DFT results

compound  space group  case  functional  result  experiment
Rb₂MoO₄  Fd-3m, No. 227  -  DFT (LDA)  electron band mass 3.05 m_e  -
La₂NF₂Br  P-6m2, No. 187  -  DFT-PBEsol  E_f -3.02 eV/atom  -
rhombohedral Cr₂Se₃  -  +2.4% equibiaxial strain in (0001)  SevenNet-l3i5 (machine-learned potential)  average volume per atom 21.0 A^3/atom  unstrained Cr2Se3 (R-3): volume = 19.49 Å³/atom (diffraction)
Cd3Zn5S8  P3m1  +1% uniaxial strain along [1-100]  DFT (r2SCAN)  average volume per atom 21.7 A^3/atom  -